DFT results

At the mBEEF level, LaAuGa3 [I4mm] shows a ΔEf of -0.81 eV per atom.
According to GGA-PBEsol, KInCl4 [I41/a] (remark: doubtful) has an orientationally averaged effective hole mass (harmonic average) of 2.604 m₀.
According to r²SCAN, RuAu [P-3m1] has an electrical resistivity at 300 K of 16.1 μΩ-cm.
According to PET-MAD-S 1.6 (machine-learned potential), LaPt4Ag [P-6m2] has a ΔEf of -0.70 eV per atom.
According to r²SCAN, Na2TlPO4 [I-42m] has a ΔEf of -2.16 eV per atom.
At the MS2 level, AlSe [C2/m] (remark: doubtful: it includes the strain energy of another functional's geometry) shows a ΔEf of -0.77 eV per atom.
According to r²SCAN, Ti3W5 [Pmm2] has a mean atomic volume of 16.2 Å³/atom.
At the HSE level, CuMnAs [P4/nmm] (remark: not the ground state; doubtful: it relaxed to a cell whose proportions differ from the given one's by over 8%) shows a DOS near EF (about ±0.2 eV) of 0.162 states/eV per atom, an electron spin polarization in an energy window around EF of 7.59 % and a maximum site-projected spin moment of 4.543 μB. When CuMnAs (tetragonal Cu2Sb type, P4/nmm) is measured, the ordered moment is 3.6 μB (film, for Mn, 300 K, neutron diffraction).
According to PET-OMAD-S (machine-learned potential), ordered Mg0.5Zn0.5O [R3m] (-1.5% biaxial strain in the (0001) plane) has a mean atomic volume of 11.7 Å³/atom.
At the GGA-PBEsol level, Pb6SSe5 [C2/m] (remark: without LO-TO splitting) shows a highest optical phonon frequency at Γ of 167 cm-1.
At the GGA-PBEsol level, Ti6AgTe2 [P-62m] shows an isotropic shear modulus μ (Hill approximation) of 48.02 GPa, a Hill-averaged Young's modulus of 127.9 GPa, a second-order elastic constant C11 of 199.5 GPa, a second-order elastic constant C12 of 110.6 GPa, a second-order elastic constant C13 of 89.22 GPa and a second-order elastic constant C33 of 168.8 GPa.
At the SevenNet-0 (machine-learned potential) level, BaBiO2I [I4mm] (+4.5% shear strain between [100] and [001]) shows a strain energy of -0.096 meV atom⁻¹ and a shear stress τ of 0.004 GPa.
At the WC level, CsBeAs [P-6m2] shows a bulk modulus B0 of 40 GPa.
According to r2SCAN+rVV10, CaRh2GeP [I4mm] has a ΔEf of -0.98 eV per atom.
At the GGA-PBEsol level, SrPdCu2 [R-3m] (on the lattice of SrAgCu2) (remark: doubtful) shows a DOS near EF (about ±0.2 eV) of 0.382 states/eV per atom.
At the vdW-DF-cx level, YScInN3 [Imm2] (remark: doubtful) shows an orientationally averaged effective hole mass (harmonic average) of 0.610 m₀.
According to LDA, La3In2Ga [P-3m1] (-1.5% uniaxial strain along [11-20]) has a DOS near EF (about ±0.2 eV) of 0.675 states/eV per atom.
At the PET-OMAD-S (machine-learned potential) level, Ta3TiCN3 [P4mm] (remark: without LO-TO splitting) shows a highest optical phonon frequency at Γ of 659 cm-1.
At the HSE level, CeCoGe3 [Fmm2] shows a mean atomic volume of 17.4 Å³/atom. As measured, CeCoGe3 (I4mm) has a volume of 18.34 Å³/atom (diffraction).
According to r²SCAN, Li2YGaTe4 [I-4] has a ΔEf of -1.01 eV per atom.
At the MACE-MPA-0 (machine-learned potential) level, ScTaP2 [R-3m] shows an isotropic shear modulus μ (Hill approximation) of 89.35 GPa, a Hill-averaged Young's modulus of 215.0 GPa, a second-order elastic constant C11 of 229.2 GPa, a second-order elastic constant C12 of 46.33 GPa, a second-order elastic constant C13 of 78.80 GPa and a second-order elastic constant C33 of 222.3 GPa.
According to HSE, YScAl2N4 [P4/mmm] (remark: without LO-TO splitting) has a highest optical phonon frequency at Γ of 703 cm-1.
According to AM05+SOC, ordered Ti0.5Zr0.5In0.5Ga0.5 [P4mm] has a calculated energy gap of 0.00 eV.
According to WC, Au3NbSe2STe [Cm] has an orientationally averaged effective hole mass (harmonic average) of 0.403 m₀.
At the GGA-PBEsol level, TaMoSi4C6 [P3m1] shows a mean atomic volume of 11.3 Å³/atom.
According to rMS-RPBEl, BaZnS2 [R-3m] has a mean atomic volume of 38.6 Å³/atom.
According to r2SCAN+D3(BJ), Ga3AlP3N [Amm2] has a calculated energy gap of 0.00 eV.
At the r2SCAN+rVV10 level, Co2RhAl [P4/mmm] shows a DOS near EF (about ±0.2 eV) of 0.627 states/eV per atom, a ⟨vF⟩ of 3.492 10⁵ m/s, an electron spin polarization in an energy window around EF of -62.24 % and a maximum site-projected spin moment of 1.884 μB.
According to LDA, CaTlO6Cl [P312] (remark: without LO-TO splitting) has a highest optical phonon frequency at Γ of 660 cm-1.
According to MS1, MnFe2Si3 [Cmmm] has a net magnetic moment μ of 0.81 μ_B/atom.
According to r²SCAN, ordered Mo0.5W1.5Ta [Cmm2] has a DOS near EF (about ±0.2 eV) of 0.514 states/eV per atom, an intraband plasma frequency ωp (isotropic average) of 6.304 eV and a directionally averaged resistivity–mean free path product of 9.876 10⁻¹⁶ Ω m².
At the PET-OMat-S (machine-learned potential) level, LiCoO2 [Pmmn] shows a mean atomic volume of 8.2 Å³/atom. In experiments on LiCoO2 (R-3m), the volume is 8.06 Å³/atom (diffraction).